First-principles data

crystal, symmetry, case, functional, calculated smallest direct gap [eV], experimental value
ordered In0.5Ga0.5P, P3m1, +1.2% biaxial strain in the (0001) plane, HSE06@PBE, 1.272, "unstrained In0.5Ga0.5P (alloy, F-43m): band gap 1.9 eV (295 K)"
yttrium orthoscandate, P3m1, -, HSEsol, 5.707, -
ordered Hf0.5Zr0.5SiO4, I-4m2, -1.5% biaxial strain in the (001) plane, PBE0@PBE, 8.408, -
ordered MgSe0.5Te0.5, R3m, -, DFT-LDA, 1.480, -
Al3SbAs2, P3m1, -, B3PW91, 1.740, -
arsenous iodide, R-3, at 0.5 GPa, rVV10, 2.017, -
Na2Nb2O3S3, R3, -, HSE, 2.099, -
LaTiTaO6, P312, -, GW (G0W0 from PBE), 5.335, -
ordered Sn0.5Ge0.5O2, Cmmm, +2% biaxial strain in the (001) plane, GLLB-SC, 2.649, -
Na3Cl2Br, P-6m2, -3% biaxial strain in the (0001) plane, GW (G0W0 from PBE), 6.375, -
Mg2AsBr, R-3m, -0.5% biaxial strain in the (10-10) plane, TPSS, 0.948, -
titanium(IV) oxide, P4_2/nmc, -, GW (G0W0 from PBE), 3.921, "TiO2 (anatase, I41/amd): smallest direct gap 3.5 eV"
SnSi5, P3m1, -0.5% biaxial strain in the (0001) plane, mBJ, 0.901, -
LiSr3SbO6, R-3c, -, PBE0@PBE, 5.893, -
cubic barium metatitanate, -, +2.4% biaxial strain in the (111) plane, GW (G0W0 from PBEsol), 2.901, "unstrained BaTiO3 (Pm-3m): band gap 3.41 eV (thermal gap from high-temperature equilibrium conductivity (above 600 C), conductivity minimum vs PO2)"
ordered CsGeBr1.5I1.5, Cm, -, GW (G0W0 from PBE), 0.963, -